Simulation summary

Calculations on Ca2HgF6 (Immm) (-2.4% isotropic strain within the (001) plane) with DD-RSH-CAM yield a calculated direct band gap of 8.519 eV.
With HSE, we obtain for Ga4BAs5 (R3m) (+0.5% uniaxial strain along [11-20]) a calculated direct band gap of 0.603 eV, a strain energy Es of 0.214 meV/atom and an axial stress under uniaxial loading (tensile positive) of 0.651 GPa.
With optB88-vdW, we obtain for MgZn4O5 (I4/mmm) (+1.5% biaxial strain in the (100) plane, other dimensions held) a calculated direct band gap of 2.276 eV. Measurements on Zn0.8Mg0.2O (alloy, Fm-3m) find a smallest direct gap of 4.73 eV (film, abstract says band gap).
With HSE, we obtain for Mg3VO4 (P2/c) (-3.6% biaxial strain in (100), no Poisson relaxation) a calculated direct band gap of 3.928 eV, a maximum site-projected spin moment of 2.270 μB and an average of the two in-plane principal stresses (tension taken as positive) of -17.80 GPa.
With MS-PBEl, we obtain for MgCd2S3 (P-3m1) a calculated direct band gap of 1.845 eV.
With DD-RSH-CAM+SOC, we obtain for InAl4P3As2 (R3m) (at 1.5 GPa) a calculated direct band gap of 2.675 eV.
With GGA-PBEsol, we obtain for Na2HgSiS4 (I-42m) (-3% uniaxial strain along [110]) a calculated direct band gap of 1.742 eV.
With sX-LDA, we obtain for In2O3 (Pbcn) (+1.5% uniaxial strain along [010], other dimensions held) a calculated direct band gap of 2.155 eV. In the lab, In2O3 (Ia-3) shows an optical gap of 3.75 eV (undoped).
With HSE, we obtain for MgCdPbZnSe4 (I-4) (uniaxially strained by +1% along [110]) a calculated direct band gap of 2.823 eV.
With TASK, we obtain for Sr2HfO4 (Pbam) a calculated direct band gap of 5.347 eV.
Calculations on chalcopyrite ZnSnAs2 (I-42d) (-2.4% [001] uniaxial strain, lateral dimensions fixed) with M08-SO yield a calculated direct band gap of 2.015 eV. As measured, unstrained ZnSnAs2 (I-42d) has a band gap of 0.75 eV.
Calculations on ordered Mg0.25Cd0.75O (I4/mmm) with LAK yield a calculated direct band gap of 2.056 eV.